DFT results

[vdW-DF-C09] LiBiWO6 (Imma): calculated energy band gap = 1.33 eV
[GW (G0W0@PBE)] CaMg2Sb2 (P-3m1, #164): calculated energy band gap = 1.55 eV
[HSE06@PBE] Mg3S5SeZn3 (P3m1, #156), uniaxial ε_[11-20] = -2.25%, ε_⊥ = 0: calculated energy band gap = 2.87 eV
[DFT (PBEsol)] Hf3N4 (I-43d, #220): calculated energy band gap = 1.76 eV; vs observed: Hf3N4 (cubic Th3P4 type, I-43d): band gap = 1.8 eV (nearly direct; spectroscopy combined with theory, soft X-ray spectroscopy)
[DFT (PBEsol)] MgO3Zn2 (Imm2, #44), (001) biaxial strain, ε_∥ = +3%, ε_⊥ = 0: calculated energy band gap = 1.25 eV; vs observed: MgO3Zn2 (alloy, P63mc): band gap = 3.99 eV (film, optical transmission)
[GW (G0W0@PBE)] ordered Hf0.25Ti0.75O2 (C2/m, #12): calculated energy band gap = 3.32 eV
[DFT (PBE)] ordered Cd0.2Hg0.8Te (I-4m2, #119), -0.75% biaxial strain parallel to (100): calculated energy band gap = 0.00 eV; vs observed: unstrained Cd0.2Hg0.8Te (alloy, F-43m): band gap = 0.15 eV (295 K, standard empirical value)
[DFT-LDA] Sb2Te3 (R-3m, #166), (0001) biaxial strain, ε_∥ = +1%, ε_⊥ = 0: calculated energy band gap = 0.00 eV; vs observed: unstrained Sb2Te3 (R-3m): band gap = 0.3 eV (300 K)
[WC] Fe3Co3Cd2C2 (P4mm): calculated energy band gap = 0.00 eV
[WC] C2Co3Cu3Mg2 (P-4m2, #115): calculated energy band gap = 0.00 eV
[DFT-LDA] WTiSi4 (C2/m): calculated energy band gap = 0.00 eV
[DFT (PBE)] Co4Hf4Ge7 (I4/mmm), -0.5% biaxial strain in the (001) plane: calculated energy band gap = 0.00 eV